Calculated properties

Experimentally, Li2Se (Fm-3m) has a volume of 18.05 Å³/atom (diffraction). We ran PBE+D3(BJ) on antifluorite Li2Se in Fm-3m and found that its cell volume per atom is 16.7 Å³/atom.

When unstrained GaAs (zincblende, F-43m) is measured, the band gap is 1.42 eV (300 K, spectroscopic ellipsometry). We ran r2SCAN+rVV10 on zinc-blende GaAs in F-43m (-4.5% biaxial strain in the (111) plane) and found that its calculated band gap is 1.02 eV.

When InAl2BN4 in P-42m (+1% uniaxial strain along [001]) is calculated with GLLB-SC, the calculated minimum direct energy gap is 3.444 eV.

When TiC (Fm-3m) is measured, the shear modulus is 182 GPa (cubic, polycrystal, 293 K), the Young's modulus is 450 GPa, the C11 is 512 GPa (single crystal), the C12 is 113 GPa (NaCl structure) and the C44 is 175 GPa. When B1 titanium carbide is calculated with DFT-PBEsol, the density of states within about 0.4 eV of the Fermi energy is 0.160 states/eV per atom, the G_Hill is 187.6 GPa, the Young's modulus E in the Hill approximation is 456.4 GPa, the second-order elastic constant C11 is 553.2 GPa, the second-order elastic constant C12 is 126.3 GPa and the second-order elastic constant C44 is 172.0 GPa.